Simulation summary

AlAsGaP (Pmm2) | LDA | average volume per atom: 21 Å³ per atom
In2Ni3Pd2 (C2/m) | MACE-MPA-0 (machine-learned potential) | average volume per atom: 15 Å³ per atom
Y2Nb3VGe4 (C222) | r2SCAN | average volume per atom: 19 Å³ per atom
MgZrN2 (I41/amd) | PBEsol | average volume per atom: 11 Å³ per atom
STe5Zr4 (C2/m), +1.5% biaxial strain in the (010) plane | PET-OMAD-S (machine-learned potential) | average volume per atom: 26 Å³ per atom
CsRbOsO4 (I-4), I-4 order with 78% unlike pairs | r2SCAN | average volume per atom: 27 Å³ per atom
Ba3CdSn3Sr3Zn2 (Imm2) | PBEsol | average volume per atom: 33 Å³ per atom
Co6Rh (C2/m) | r2SCAN | average volume per atom: 11 Å³ per atom
alpha-diplatinum silicide | PET-OMat-S (machine-learned potential) | average volume per atom: 16 Å³ per atom [measured: volume = 15.49 Å³/atom (diffraction)]
AgAu2Ca3Tl3 (P-62m) | PBEsol | average volume per atom: 24 Å³ per atom
MoNTa (P4/nmm), +1% uniaxial strain along [001] | PET-OMAD-S (machine-learned potential) | average volume per atom: 12 Å³ per atom [measured: unstrained MoNTa (P4/nmm): volume = 12.34 Å³/atom (diffraction)]
GaIn6P6Sb (R3m) | PBEsol | average volume per atom: 26 Å³ per atom